First-principles data

- KAuPSe3 (C2/m, No. 12), +2.4% uniaxial strain along [100], other dimensions held: DFT-HSE06 calculated energy gap 2.0 eV; vs expt.: unstrained KAuPSe3 (C2/m): band gap = 1.93 eV (powder, 295 K, diffuse reflectance absorption edge)
- H4NiO2I2 (Pmna, No. 53), at 2.5 GPa: LDA+U maximum spin magnetic moment on a single atom 1.645 μB
- WAl8 (I4/mmm): SevenNet-0 (machine-learned potential) (remark: doubtful: it relaxed to a cell whose proportions differ from the given one's by over 8%) lowest zone-center optical phonon frequency (negative if imaginary) 93.38 cm^-1
- Pb3CdS3Se (R3m, No. 160): DFT-r2SCAN calculated minimum direct band gap 0.964 eV